First-principles data

r²SCAN+rVV10 predicts that NaCl-type stannous telluride has an elastic constant C33 of 137 GPa, an elastic constant C44 of 18.1 GPa and an elastic constant C66 of 18.1 GPa. When SnTe (Fm-3m) is measured, the C44 is 11.72 GPa (298 K).

vdW-DF3-opt2 gives Mg7Si4O14(OH)2 (space group C2) a volume of 9.4 Å³ per atom. Measurements on Mg7Si4O14(OH)2 (Pmma) find a volume of 9.28 Å³/atom (diffraction).

RPA gives fcc aluminium (on the r2SCAN structure) a bulk modulus of 85 GPa. In experiments on it, the bulk modulus is 77 GPa (fcc).

PBE+D3 predicts that lutetium lithium fluoride (space group I4_1/a) has a lattice constant a of 5.143 Å and a lattice constant c of 10.599 Å. When LiLuF4 (I41/a) is measured, a = 5.13, c = 10.55 Å.